Computed values

With WC, we obtain for HfV (P-6m2) an average volume per atom of 18 Å³/atom.

With MACE-MPA-0 (machine-learned potential), we obtain for HgZnSe2 (P3m1) (-1.6% biaxial strain in the (10-10) plane) an average volume per atom of 27 Å³/atom.

With PBEsol, we obtain for dimanganese arsenide (P4/nmm) (-2.4% strain applied along the [110] axis) an average volume per atom of 13 Å³/atom. When unstrained Mn2As (P4/nmm) is measured, the volume is 14.86 Å³/atom (diffraction).

Calculations on 51R-SiC (R3m) with r2SCAN yield an average volume per atom of 10 Å³/atom. When SiC (R3m) is measured, the volume is 10.34 Å³/atom (51-layer polytype, diffraction).

Calculations on W2MoN3 (P-6m2) (+2% (0001) biaxial strain) with PBE yield an average volume per atom of 11 Å³/atom.

Calculations on tetragonal PbTiO3 (P4mm) (-0.8% uniaxial strain along [001]) with PET-OMat-S (machine-learned potential) yield an average volume per atom of 14 Å³/atom. In experiments on unstrained PbTiO3 (P4mm), the volume is 12.67 Å³/atom (158 K, diffraction).

With PBEsol, we obtain for Mn2FeCo (P4/mmm) (-1% strain applied along the [001] axis) an average volume per atom of 11 Å³/atom.

With PBE, we obtain for Ni5Se8 (C2/m) an average volume per atom of 18 Å³/atom.

Calculations on Co3NiCu3Zn (P-6m2) with PET-OMat-S (machine-learned potential) yield an average volume per atom of 12 Å³/atom.

With LDA, we obtain for CdSnSe2 (P-6m2) an average volume per atom of 29 Å³/atom.

Calculations on HgCd2S2Se (P3m1) with MS2 yield an average volume per atom of 27 Å³/atom.

With PET-OMat-S (machine-learned potential), we obtain for TlGaPAs (P3m1) an average volume per atom of 26 Å³/atom.

With PET-OMAD-S (machine-learned potential), we obtain for Sn3CGe2 (I-4m2) an average volume per atom of 24 Å³/atom.

With PBEsol, we obtain for PbSrTiSnO6 (P4/mmm) an average volume per atom of 13 Å³/atom.

Calculations on delafossite CuInO2 (R-3m) (-3% biaxial strain in the (0001) plane) with PET-OMat-S (machine-learned potential) yield an average volume per atom of 14 Å³/atom. In experiments on unstrained CuInO2 (R-3m), the volume is 13.60 Å³/atom (diffraction).

Calculations on EuNi8Ge3 (C2/c) with PBE+U yield an average volume per atom of 13 Å³/atom.

With SevenNet-0+D3(BJ) (machine-learned potential), we obtain for Mo2Se3Te (P3m1) (P3m1 ordered phase, 6% dissimilar pairs) an average volume per atom of 21 Å³/atom.

With PBEsol, we obtain for PbSiGe2 (P3m1) an average volume per atom of 27 Å³/atom.

Calculations on Ti3VO8 (C222) (-2% strain applied along the [100] axis) with PET-OMat-S (machine-learned potential) yield an average volume per atom of 12 Å³/atom.

Calculations on MnFePt6 (P4/mmm) (+1% biaxial strain in the (001) plane) with PBE yield an average volume per atom of 15 Å³/atom.

Calculations on BiGaSe2Te (P3m1) with rev-vdW-DF2 yield an average volume per atom of 27 Å³/atom.

Calculations on Pb5SSe2Te2 (R3m) (-1.2% biaxial strain in the (0001) plane) with optB88-vdW yield an average volume per atom of 31 Å³/atom.

Calculations on Al2NP (P3m1) with LDA yield an average volume per atom of 15 Å³/atom.

Calculations on Ga3AsSb2 (P3m1) (+2.4% strain applied along the [1-100] axis) with PET-MAD-S 1.6 (machine-learned potential) yield an average volume per atom of 27 Å³/atom.